Compound & Space group & measured & Functional & Result \\
\hline
PbTl2Na & Fm-3m & - & DFT (r2SCAN) & magnetic moment 0.00 μB per atom \\
C3N3Cl3 & C2/c & C3N3Cl3 (Pmmn): volume = 21.63 Å³/atom (diffraction) & r2SCAN+rVV10 & volume 16.6 Å³ per atom \\
PdNbSi & Pnma & - & DFT (r2SCAN) & formation energy -0.71 eV per atom \\
SnAgK3S4 & P2/c & - & DFT (r2SCAN) & volume 30.7 Å³ per atom \\
ScRuSi & Pnma & - & DFT (r2SCAN) & shear modulus 57.6 GPa; Young's modulus 154 GPa \\
CuScZr2S6 & P-31m & - & DFT (r2SCAN) & magnetic moment 0.00 μB per atom \\
Ir2RhTh3P3 & I41md & - & DFT (r2SCAN) & formation energy -1.42 eV per atom \\
TaLa2SbO8 & I-4 & - & hybrid DFT (HSE06) & volume 14.2 Å³ per atom \\